{"compound": "Cu1 O2 Tb1", "space_group": "R-3m", "method": "PBEsol, at 300 K with vibrations", "PBEsol volume at 300 K including vibrational effects [Å3/atom]": 15.41}
{"compound": "U4BN4", "space_group": "Cmcm", "method": "r2SCAN", "formation energy from the elements [eV per atom]": -1.40}
{"compound": "Li1 Si1 Y1", "space_group": "P-62m", "method": "r2SCAN", "magnetic moment [μ_B/atom]": 0.00}
{"compound": "caesium bismuthide", "space_group": "Fm-3m", "method": "PBE", "density ρ [g/cm³]": 4.70, "formation energy with respect to competing phases [meV per atom]": 27, "E_coh [eV per atom]": 1.49, "experiment": "density = 4.92 g/cm³ (β)"}
{"compound": "thorium monotelluride", "space_group": "P6_3/mmc", "method": "r2SCAN", "mean atomic volume [Å3/atom]": 31.7, "experiment": "ThTe (Pm-3m): volume = 28.02 Å³/atom (diffraction)"}
{"compound": "Cu3TiCl6", "space_group": "P31m", "method": "r2SCAN+U+rVV10", "formation energy from the elements [eV per atom]": -1.05}
{"compound": "Be1 Co3 Ni1 O8", "space_group": "R3m", "method": "r2SCAN+U", "magnetic moment [μ_B/atom]": 0.00}
{"compound": "barium zinc oxysulfide", "space_group": "Cmcm", "method": "r2SCAN+rVV10", "magnetic moment [μ_B/atom]": 0.00}